compound & symmetry & system & experiment & functional & remark & volume per atom [Å^3/atom] \\
\hline
La2ScNb & Pmm2, #25 & - & - & MACE-MPA-0 (machine-learned potential) & doubtful: it relaxed to a cell whose proportions differ from the given one's by over 8% & 26.9 \\
ZrSi2O6 & C222, #21 & - & - & rigid-ion Morse (force field) & - & 17.7 \\
Hf5S2Se8 & P-3m1, #164 & - & - & PBE+D3(BJ) & - & 23.8 \\
RuRhAgAl & F-43m, #216 & - & - & DFT (r2SCAN) & - & 14.5 \\
TiCrAlC & P3m1, #156 & under uniaxial strain of +3% in the [0001] direction & - & SevenNet-0 (machine-learned potential) & - & 12.6 \\
Ta2TiVSi4 & P2/m, #10 & - & - & DFT-PBE & - & 16.2 \\
Sc2InGaO6 & R3, #146 & under uniaxial strain of +1.5% in the [1-100] direction & - & DFT (r2SCAN) & - & 11.5 \\
TaW5Mo2 & Pm, #6 & -1% equibiaxial strain in (010) & - & DFT-PBEsol & - & 15.6 \\
YSc2Ga3N6 & P3m1, #156 & at a pressure of 9 GPa & - & SevenNet-0 (machine-learned potential) & - & 10.7 \\
antifluorite Be2Si & - & - & - & DFT-PBEsol & - & 12.1 \\
SrTiO3 & Pm-3m, #221 & at a pressure of 20 GPa & SrTiO3 (Pm-3m) at ambient pressure: volume 11.85 Å³/atom (diffraction) & DFT (LDA) & - & 10.5 \\
SiC2 & P-3m1, #164 & -0.5% equibiaxial strain in (0001) & - & Tersoff (force field) & - & 9.3 \\
SnSTe & R3m, #160 & at a pressure of 2 GPa & - & PBE+D3(BJ) & - & 24.4 \\
Li2AuP & P63/mmc, #194 & +1.2% equibiaxial strain in (0001) & - & DFT-PBEsol & - & 15.3 \\
IrPtGeSi & Pm, #6 & +3% equibiaxial strain in (001) & - & DFT-PBE & - & 16.1 \\
GeSnSTe & P4/mmm, #123 & - & - & MACE-MPA-0 (machine-learned potential) & - & 26.4 \\
Ti2NbAl9 & C2/m, #12 & - & - & DFT-PBE & - & 16.0 \\
TaNbMoP3 & Amm2, #38 & - & - & PET-MAD-S 1.6 (machine-learned potential) & - & 15.3 \\
GaB2Sb3 & P3m1, #156 & - & - & DFT (LDA) & - & 20.9 \\
epsilon-TaN & P-62m, #189 & +3% equibiaxial strain in (0001) & unstrained TaN (P-62m): volume 11.34 Å³/atom (diffraction) & PET-OMat-S (machine-learned potential) & - & 12.1 \\
CrSb2 & Fdd2, #43 & - & CrSb2 (Pnnm): volume 22.59 Å³/atom (diffraction) & DFT-PBE & - & 23.0 \\
Na2Cr3GaO8 & C2/c, #15 & - & - & PBE+U & - & 11.6 \\
Ag2LiScCl6 & Fm-3m, #225 & at a pressure of 6 GPa & - & DFT (r2SCAN) & - & 20.3 \\
tetragonal PtS & - & - & volume 18.36 Å³/atom (diffraction) & GFN1-xTB (tight binding) & doubtful: it relaxed to a cell whose proportions differ from the given one's by over 8% & 18.6 \\
WC-type WN & - & - & volume 10.23 Å³/atom (diffraction) & AM05 & - & 10.1 \\
In3GaSe3S & P3m1, #156 & at a pressure of 4 GPa & - & r²SCAN+rVV10 & - & 24.9 \\
VO2 & P21/c, #14 & - & volume 9.79 Å³/atom (diffraction) & DFT-PBE & - & 9.4 \\
NaLiH2 & P4/mmm & -1% biaxial strain in the (001) plane & - & PET-OMAD-S+D3(BJ) (machine-learned potential) & - & 10.0 \\
Pt3PdGeSi3 & Pm, #6 & -1.5% equibiaxial strain in (100) & - & DFT (r2SCAN) & - & 15.2 \\
Hf6O & P-31c, #163 & -1% equibiaxial strain in (0001) & - & PET-OMat-S (machine-learned potential) & - & 19.3 \\
InGaN2 & P3m1, #156 & under uniaxial strain of -1% in the [11-20] direction & - & SevenNet-l3i5 (machine-learned potential) & - & 13.8 \\
MgCaZnO3 & P3m1, #156 & - & - & DFT-PBEsol & - & 13.6 \\